Calculated properties

- C14 ScOs2: revPBE+D3 cell parameter a 5.161 Å, cell length c 8.441 Å; vs experiment: a = 5.179, c = 8.484 Å (hexagonal Laves C14, MgZn2-type, 300 K, powder XRD)
- h-yttrium manganate in P63cm: BEEF-vdW cell parameter a 6.191 Å, cell length c 11.542 Å; vs experiment: a = 6.13, c = 11.505 Å (hexagonal, 298 K)
- Bi2CdS4 in C2/m: PBE0 E_form -0.5 eV per atom
- diphosphorus pentaselenide in P21/c: AM05 E_form 0.0 eV per atom
- AgTe in Pnma: BLYP (remark: it relaxed far from the starting structure) average volume per atom 34 Å3/atom; vs experiment: volume 25.74 Å³/atom (diffraction)
- Tm2ZnS4 in Pnma: r2SCANh E_form -2.0 eV per atom
- monoclinic HfO2 in P21/c: revPBE E_form -3.3 eV per atom; vs experiment: formation enthalpy -1117 kJ/mol (298 K)
- AuCu3-type YPd3: HSE E_form -1.0 eV per atom; vs experiment: formation enthalpy -316 kJ/mol (give or take 0.067, by direct synthesis calorimetry)
- alpha-ditantalum carbide: optB88-vdW cell parameter a 3.121 Å, cell length c 4.952 Å; vs experiment: a = 3.091 Å (α, hexagonal)
- L12 TaRh3: PBE0 cell parameter a 3.850 Å; vs experiment: a = 3.86 Å
- Cd4As2I3 in Pa-3: GGA-PBEsol E_form -0.3 eV per atom
- β-gallium monosulfide: r2SCAN+rVV10 (remark: of the electrons alone, at long wavelengths) optical index n 2.43, optical anisotropy Δn 0.317; vs experiment: refractive index 2.715 (at 633 nm)
- Pb2Nb2O3(SeO3)4 in C2/c: optB86b-vdW E_form -1.6 eV per atom
- calciotantite (CaTa4O11), on the r2SCAN structure: r2SCAN0 calculated electronic band gap 6.2 eV; vs experiment: band gap 4.5 eV (optical transmission)
- KV4O10 in Cmcm: BLYP (remark: it relaxed far from the starting structure; in its own antiferromagnetic order) total magnetic moment per atom 0.0 μ_B/atom
- YGa in Cmcm: vdW-DF-cx average volume per atom 23 Å3/atom; vs experiment: volume 23.79 Å³/atom (diffraction)
- vulcanite CuTe in Pmmn: revTPSS sound velocity, longitudinal 2.64 km/s, speed of sound (shear) 1.58 km/s, TD 178 K
- cubic boron monoarsenide in F-43m: r2SCAN+D4 low-frequency dielectric constant 9
- infinite-layer LaNiO2: r²SCAN average volume per atom 13 Å3/atom
- KGaSnSe4 in I222, on the r2SCAN+rVV10 structure: DD-r2SCANH with spin-orbit coupling calculated electronic band gap 3.1 eV; vs experiment: KGaSnSe4 (γ, cubic, Pa-3): band gap 2.1 eV
- orthorhombic platinum monosilicide in Pnma: BEEF-vdW average volume per atom 16 Å3/atom; vs experiment: volume 14.95 Å³/atom (diffraction)
- PbF2 in Fm-3m: PBE0 optical permittivity ε_opt 3.00; vs experiment: electronic permittivity 2.9 (fluorite, approximate value)
- EuZn2P2 in P-3m1: PBE0 calculated minimum direct energy gap 2.04 eV
- zinc orthosilicate in R-3: r²SCAN calculated electronic band gap 3.5 eV; vs experiment: band gap 5.4 eV (willemite)
- TaNi3 in P21/m: vdW-DF-cx cell parameter a 4.492 Å, b 5.067 Å, cell length c 8.551 Å, lattice parameter β 100.82 °; vs experiment: a = 4.532, b = 5.125, c = 8.632 Å (quoted cell, on the paper's own axes)
- LiBaB9O15 in R-3c: revPBE+D3 E_form -2.4 eV per atom
- Mg2Cu in Fddd: r2SCAN+D4 cell parameter a 5.205 Å, b 8.935 Å, cell length c 18.149 Å; vs experiment: a = 5.284, b = 9.07, c = 18.25 Å (diffraction, on the paper's own axes)
- Pd2TiIn in Fm-3m: GGA-PBEsol total magnetic moment per atom 0.0 μ_B/atom
- SrHI3O9 in P21/c: PBE+D3 E_form -0.9 eV per atom
- fluorite-type cobalt disilicide in Fm-3m: r2SCAN+D3 sound velocity, longitudinal 7.81 km/s, speed of sound (shear) 3.99 km/s, TD 572 K; vs experiment: Debye temperature 520 K (calorimetric, low-temperature specific heat)
- rock-salt lanthanum monotelluride in Fm-3m: GGA-PBE c33 139 GPa, c44 8.3 GPa, c66 8.3 GPa
- rock-salt KBr in Fm-3m: GGA-PBEsol top Γ-point phonon frequency ν_max with the long-range dipole-dipole (LO-TO) correction 159 1/cm, ωLO(Γ) 159 1/cm; vs experiment: zone-centre LO phonon 165 cm⁻¹ (infrared reflectivity oscillator fit)